Computed values

[r2SCAN+U] SrCoP₂O₇ [P2₁/c]: shear modulus = 40 GPa, Young's modulus = 102 GPa
[r2SCAN+rVV10] Y₂ReC₂ [Pnma]: shear modulus = 80 GPa, Young's modulus = 199 GPa
[r2SCAN+rVV10] Li2Si3O7 [Pbcm]: shear modulus = 45 GPa, Young's modulus = 114 GPa
[r2SCAN+U] Ca₂CrNbO₆ [P2₁/c]: shear modulus = 104 GPa, Young's modulus = 262 GPa
[r2SCAN meta-GGA] Cu₃AlS₄ [P-43m]: shear modulus = 28 GPa, Young's modulus = 77 GPa
[r2SCAN meta-GGA] Li2UO4 [Pnma]: shear modulus = 44 GPa, Young's modulus = 111 GPa
[r2SCAN+rVV10] AgIn₂AsS₂ [Cc]: shear modulus = 18 GPa, Young's modulus = 49 GPa
[r2SCAN meta-GGA] ScHf₂N₃ [Immm]: shear modulus = 186 GPa, Young's modulus = 450 GPa
[r2SCAN meta-GGA] SrMg2Au [Cmcm]: shear modulus = 21 GPa, Young's modulus = 53 GPa
[r2SCAN meta-GGA] Co₇Ge₈WTe₈ [P1]: shear modulus = 68 GPa, Young's modulus = 167 GPa
[r2SCAN meta-GGA] trigonal PtBi₂ [P31m]: shear modulus = 16 GPa, Young's modulus = 43 GPa
[r2SCAN meta-GGA] SrRu4Sb12 [Im-3]: shear modulus = 52 GPa, Young's modulus = 133 GPa
[r2SCAN meta-GGA] Pd₃AuGa₄ [R3]: shear modulus = 55 GPa, Young's modulus = 146 GPa
[r2SCAN meta-GGA] Ca2CdAs2 [Cm]: shear modulus = 33 GPa, Young's modulus = 81 GPa
[r2SCAN+rVV10] Ag₂PdF₄ [I4/mmm]: shear modulus = 9 GPa, Young's modulus = 25 GPa
[r2SCAN meta-GGA] Nb3AlC2 [P63/mmc]: shear modulus = 149 GPa, Young's modulus = 362 GPa
[r2SCAN+rVV10] SrCo₂F₆ [P-31m]: shear modulus = 24 GPa, Young's modulus = 65 GPa
[r2SCAN meta-GGA] FePt₄ [I4/m]: shear modulus = 76 GPa, Young's modulus = 208 GPa
[r2SCAN meta-GGA] Y₃SnN₂ [P6₃/mmc]: shear modulus = 77 GPa, Young's modulus = 189 GPa
[r2SCAN+rVV10] fcc Ir [Fm-3m]: shear modulus = 248 GPa, Young's modulus = 615 GPa [measured: shear modulus 210 GPa (fcc, 293 K), Young's modulus 528 GPa]
[r2SCAN meta-GGA] Ba₂UO₅ [C2/c]: shear modulus = 36 GPa, Young's modulus = 95 GPa
[r2SCAN+rVV10] Cu₂MgSiSe₄ [Pmn2₁]: shear modulus = 25 GPa, Young's modulus = 67 GPa
[r2SCAN+rVV10] Ba₂GeTe₂S₂ [P2₁/m]: shear modulus = 16 GPa, Young's modulus = 42 GPa
[r2SCAN+U] scheelite-type LuCrO₄: shear modulus = 65 GPa, Young's modulus = 173 GPa